- hcp silver in P6$_{3}$/mmc, hexagonal: GGA-PBEsol volume per atom 16.7 A^3/atom [experiment: volume = 17.81 Å³/atom (diffraction)]
- Ge$_{4}$S$_{2}$SeTe in P2$_{1}$/m, monoclinic: GGA-PBEsol E$_{f}$ -0.20 eV atom⁻¹
- Rb$_{2}$KRhCl$_{6}$ (10$\bar{1}$0) in P$\bar{3}$m1, trigonal, 12.1 Å thick film: mTASK ionization potential (IP) 5.34 eV
- Mg$_{2}$Cd$_{2}$ZnS$_{5}$ in Cm, monoclinic, Ga$_{\mathrm{Cd}}$ (site 1 of 2), x_Ga = 25%: r²SCAN a-axis lattice constant 13.28 Å, unit-cell parameter b 4.013 Å, unit-cell parameter c 9.877 Å, average distance from the impurity site to the 4 nearest atoms 2.461 Å, atomic volume change ΔΩ/Ω$_{0}$ -0.329 %